DFT results

PET-OMAD-S (machine-learned potential) gives S5Ta2 [I4/mmm, tetragonal] (remark: without LO-TO splitting) a highest zone-center phonon of 528 cm-1.

GGA-PBE gives ZrNbF6 [Fm-3m] a formation energy of -2.98 eV/atom.

MACE-MPA-0 (machine-learned potential) gives C3Ta2Zr [C2/m, monoclinic] a formation energy of -0.78 eV/atom.

GGA-PBEsol gives CdHgMg3SSe4 [Pm, monoclinic] (under biaxial strain of -1.2% in the (001) plane) a volume of 26.0 Å³/atom.

PET-MAD-S 1.6+D3(BJ) (machine-learned potential) gives Cl2Sr2Te [Ibam, orthorhombic] a volume of 38.4 Å³/atom.

In the lab, Al0.75Ga0.25N (alloy, wurtzite, P63mc) shows a band gap of 5.25 eV (film, 300 K, deep-UV photoluminescence). GW (G₀W₀@PBE) predicts that Al3GaN4 [P-43m, cubic] (at a pressure of 8 GPa) has a computed smallest direct gap of 4.829 eV.

TPSS gives PdCuAl2 [P-3m1] (remark: doubtful: it includes the strain energy of another functional's geometry) a formation energy of -0.24 eV/atom.

GGA-PBE predicts that Li2O6PTa [R3, rhombohedral] (remark: without LO-TO splitting) has a highest zone-center phonon of 783 cm-1.

Experimentally, unstrained HfN (Fm-3m) has a volume of 11.53 Å³/atom (diffraction). GGA-PBEsol predicts that rock-salt HfN [Fm-3m] (-3% uniaxial strain along [001]) has a volume of 11.2 Å³/atom.

PET-OMat-S (machine-learned potential) gives AuCu2NiSn2 [I4mm, tetragonal] a shear modulus (Hill average) of 33.39 GPa, a Young's modulus (Hill average) of 90.23 GPa, an elastic constant C11 of 128.0 GPa, an elastic constant C12 of 79.99 GPa, an elastic constant C13 of 91.71 GPa and an elastic constant C33 of 127.5 GPa.

GGA-PBEsol gives CsCu2Br3 [Cmcm] an electron effective mass of 0.31 m_e.

r²SCAN gives MgO6Zn5 [P3m1, trigonal] (uniaxial [1-100] strain of -2%) a mean transverse strain of 0.744 %.